antiperovskite Co3InN; mTASK; DOS within ~0.2 eV of EF 0.307 states/eV per atom; spin polarisation near the Fermi level -48.66 %; highest spin moment of any atom 1.123 Bohr magnetons
CaFeOS (#4), under biaxial strain of +2.4% in the (100) plane; GGA-PBEsol; total magnetic moment per atom 0.0 μB per atom
Ga2AlSbTe3 (#8); SG4; V/N 30 Å³ per atom
TeAsBr (#186); r²SCAN+D3(BJ); theoretical direct gap Eg,dir 1.194 eV
ordered Hg0.75Zn0.25Se (#121); vdW-DF-cx; ΔEf -0.3 eV/atom
Hg3Zn3Se4Te2 (#8); r²SCAN; CBM effective mass 0.04 m₀
SnAs (#12); optB88-vdW; V/N 30 Å³ per atom
SrCaPtZn (#216); GGA-PBEsol; elastic constant C44 22.63 GPa; free-carrier plasma energy averaged over all directions 5.794 eV; (ρλ)_avg over directions 10.22 10⁻¹⁶ Ω m²; Voigt-Reuss-Hill Poisson ratio ν_VRH 0.327; aggregate compressional wave velocity VP 3.334 km s⁻¹; transverse elastic wave velocity in the polycrystal 1.690 km s⁻¹
InGaAl2N3Sb (Pm); r²SCAN; V/N 17 Å³ per atom
weberite-type La3TaO7, +0.5% [100] uniaxial strain; r²SCAN+D3(BJ)+SOC; theoretical direct gap Eg,dir 4.050 eV; vs measured: unstrained La3TaO7 (orthorhombic weberite, Cmcm): band gap 4.6 eV
CaLa2SnN (#123); PET-MAD-S 1.6 (machine-learned potential) (remark: without LO-TO splitting); highest Γ-point phonon frequency 300 1/cm
Y2ZnIn (Fm-3m), +1.5% biaxial strain in the (110) plane; vdW-DF-cx; DOS within ~0.2 eV of EF 0.759 states/eV per atom; avg. Fermi velocity vF 3.152 10⁵ m/s
La3Au3Bi2SbH3 (#146); GGA-PBEsol; ΔEf -0.7 eV/atom
tetradymite-type Sb2SeTe2 (R-3m); optB88-vdW (remark: without LO-TO splitting); highest Γ-point phonon frequency 173 1/cm; vs measured: highest zone-centre phonon 168 cm⁻¹ (rhombohedral tetradymite-type, 300 K, polarised micro-Raman)
ferroelectric LiNbO3, under biaxial strain of -1% in the (0001) plane; PET-OMat-S+D3(BJ) (machine-learned potential); V/N 11 Å³ per atom; vs measured: unstrained LiNbO3 (R3c): volume 10.62 Å³/atom (300 K, diffraction)
Hg3AsClI2 (#6); GGA-PBEsol; V/N 32 Å³ per atom
ordered Hg0.75Zn0.25Te (#6), -3.6% [100] uniaxial strain; r²SCAN; strain energy Es 8.546 meV atom⁻¹; uniaxial stress (tension positive) -2.253 GPa
SnSSe (#11); rVV10; theoretical bandgap energy 0.5 eV; vs measured: SnSSe (alloy, P-3m1): band gap 1.59 eV (nanostructure, diffuse reflectance)
CaF2 (P42/mnm); HSE06+BSE; binding energy Eb of the lowest-energy direct exciton 1.767 eV; 589 nm refractive index with excitonic contributions included 1.522; vs measured: CaF2 (Fm-3m): exciton binding energy 1 eV (single crystal, from exciton peak to conduction band bottom, spectra accuracy about 0.6 eV, X-ray emission/quantum yield spectra); CaF2 (fluorite, Fm-3m): refractive index 1.44 (mean visible light, rounded)
AuSeCl (P-1), on the lattice of AuSCl; rVV10; min. optical phonon freq. at Γ (imag. as negative) 45.11 1/cm
Rh4Bi4Se3S (R3); GGA-PBEsol (remark: doubtful: the gap is so narrow that the bands may be inverted); directional harmonic mean hole mass ⟨1/mh*⟩⁻¹ 0.319 m₀
RbCa2TaO5 (#71); mBEEF; V/N 15 Å³ per atom
MgZnPb2Br8 (C2/m), -4.5% uniaxial strain along [010]; r²SCAN+D3(BJ); unit-cell parameter a 12.67 Å; b lattice parameter 7.625 Å; cell parameter along the c axis 9.441 Å; ρ 5.310 g/cc; mean nearest-neighbour (NN) spacing 2.716 Å; shortest Mg–neighbor distance in the first coordination shell 2.674 Å
RuAg3 (#187), using the RuRh3 cell parameters; r²SCAN (remark: doubtful); highest spin moment of any atom 1.194 Bohr magnetons